{"compound": "AlAs₃GaIn₂Sb", "space_group": "P1, No. 1", "method": "r2SCAN+SOC", "remark": "doubtful: it includes the strain energy of another functional's geometry", "alloy formation enthalpy from the I4̄ parent compounds In₂GaAlAs₄ and In₂GaAlSb₄ [meV/atom]": 16.70}
{"compound": "Cu₂GeHgSSeTe₂", "space_group": "Cm, No. 8", "system": "+2.4% [001] uniaxial strain, lateral dimensions fixed", "method": "GGA-PBEsol", "remark": "without LO-TO splitting", "highest phonon wavenumber at q = 0 (without LO–TO splitting) [cm^-1]": 288}
{"compound": "6H-carborundum", "space_group": "P6₃mc, No. 186", "system": "(0001)-plane biaxial strain: +1.6%", "method": "GGA-PBEsol", "E_strained − E_unstrained [meV/atom]": 9.436, "half-trace of the in-plane stress tensor (compression negative) [GPa]": 8.922}
{"compound": "Ti6Al2P", "space_group": "P-62m", "method": "r2SCAN meta-GGA", "theoretical energy gap [eV]": 0.0}
{"compound": "Cl₆LiNa₂Rh", "space_group": "R3, No. 146", "system": "[0001] axis strained uniaxially by +0.8%", "method": "r2SCAN meta-GGA", "remark": "without LO-TO splitting", "highest phonon wavenumber at q = 0 (without LO–TO splitting) [cm^-1]": 323}
{"compound": "Au2CdHfSe2Te2", "space_group": "Fmm2", "method": "r2SCAN+D3(BJ)", "theoretical lowest direct band-gap energy E_dir [eV]": 0.916}
{"compound": "V3PdCu", "space_group": "I4mm", "method": "DFT-LDA", "formation energy from the elements [eV per atom]": -0.1}
{"compound": "ZnHg3S4", "space_group": "R3m", "method": "BEEF-vdW", "atomic volume [Å^3/atom]": 26}
{"compound": "CNV₂", "space_group": "Amm2, No. 38", "method": "GGA-PBEsol", "min. optical phonon freq. at Γ (imag. as negative) [cm^-1]": 174.0, "dimensionless electron–phonon coupling λel-ph": 0.517, "electron mean free path at room temperature [nm]": 3.846}
{"compound": "rutile plumbic oxide", "system": "[100] axis strained uniaxially by -1.5%", "method": "r2SCAN meta-GGA", "E_strained − E_unstrained [meV/atom]": 0.592, "uniaxial stress σ (positive in tension) [GPa]": -0.913}
{"compound": "cadmium aluminum sulfide", "space_group": "P4̄2m, No. 111", "method": "r2SCAN meta-GGA", "atomic volume [Å^3/atom]": 23, "measured": "CdAl2S4 (I-4): volume = 22.82 Å³/atom (diffraction)"}
{"compound": "Cd3Hg2Se3Te2", "space_group": "Cm", "method": "PET-OMat-S (machine-learned potential)", "remark": "without LO-TO splitting", "highest phonon wavenumber at q = 0 (without LO–TO splitting) [cm^-1]": 173}
{"compound": "Ag₂HgSe₂SiTe₂", "space_group": "Fmm2, No. 42", "method": "HSE06 hybrid DFT", "theoretical lowest direct band-gap energy E_dir [eV]": 0.777}
{"compound": "CaGa₆", "space_group": "P4/mmm, No. 123", "system": "with the lattice vectors of SrGa₆", "method": "GGA-PBEsol", "near-Fermi-level density of states (DOS, window half-width ≈ 0.2 eV) [states/eV per atom]": 0.315}
{"compound": "AuZn", "space_group": "Pmma, No. 51", "method": "PBEsol+D3(BJ)", "remark": "doubtful", "formation energy from the elements [eV per atom]": -0.2, "measured": "AuZn (Pm-3m): formation enthalpy = -46.1 kJ/mol (298 K)"}
{"compound": "barium aluminum oxide", "space_group": "Ama2, No. 40", "method": "GGA-PBEsol", "total (electronic + ionic) dielectric constant": 11}